rhombohedral NiSnF₆ (space group R3̄, #148) (at 2.5 GPa) was studied in PBEsol, where its computed band gap equals 1.4 eV.
Within HSE06, rhombohedral Hf₂Si₃C₄Ge (space group R3m, #160) (at 6 GPa) is found to have a volume of 14 Å³/atom.
Within PET-MAD-S 1.6 (machine-learned potential), trigonal TaV₃In₂C₂ (space group P3m1, #156) (remark: without LO-TO splitting) is found to have a highest zone-center phonon frequency of 665 cm-1.
hexagonal FePb (space group P6/mmm, #191) was studied in TM, where its formation energy equals 0.3 eV/atom.
Within rVV10, monoclinic AlBN₂ (space group Pm, #6) (+1% uniaxial strain along [100]) is found to have a volume of 10 Å³/atom.
hexagonal Zr₄SnC₂Sb (space group P6̄m2, #187) was studied in PBEsol, where its phonon-limited resistivity at 300 K equals 25 μΩ cm.
Within HSE06, rhombohedral LaSc₃GaN₅ (space group R3m, #160) (on the lattice of YSc3GaN5) is found to have a computed smallest direct gap of 1.499 eV.
BaMgSO (space group P21/m) (on the lattice of BaMnSO) was studied in r2SCAN, where its computed band gap equals 3.0 eV.
Within WC, GaAlS3 (space group Cc) (remark: doubtful: it includes the strain energy of another functional's geometry) is found to have a formation energy of -0.9 eV/atom.
Within PBEsol, cubic SrMgZnAl (space group F4̄3m, #216) (at 1.5 GPa) (remark: without LO-TO splitting) is found to have a highest zone-center phonon frequency of 232 cm-1.
Within rVV10, monoclinic Y₄Ge₂Br₃Cl (space group Cm, #8) is found to have a bulk modulus of 30 GPa.
Within LDA, rhombohedral ZnScS₂ (space group R3̄m, #166) is found to have a formation energy of -1.4 eV/atom.
half-Heusler HfPdSn (space group F4̄3m, #216) (-2.4% biaxial strain in the (111) plane) was studied in HSE06, where its computed band gap equals 0.5 eV.
Within PET-MAD-S 1.6 (machine-learned potential), tetragonal BaSrF₂Br₂ (space group P4mm, #99) is found to have a formation energy of -3.5 eV/atom.
tetragonal SrPtSi₃ (space group I4mm, #107) was studied in PBEsol, where its density equals 6.710 g/cm³, its mean distance to the nearest neighbour equals 2.577 Å, its lattice constant a equals 4.299 Å, its lattice constant c equals 9.825 Å and its mean distance from the Pt site to its 5 nearest neighbours equals 2.421 Å. When SrPtSi3 (I4mm) is measured, a = 4.313 Å (X-ray powder diffraction).
HfO2 (space group Pa-3) was studied in r2SCAN, where its computed smallest direct gap equals 4.952 eV. Experiment gives HfO2 (monoclinic, P21/c) a smallest direct gap of 5.61 eV (powder, 300 K, diffuse reflectance).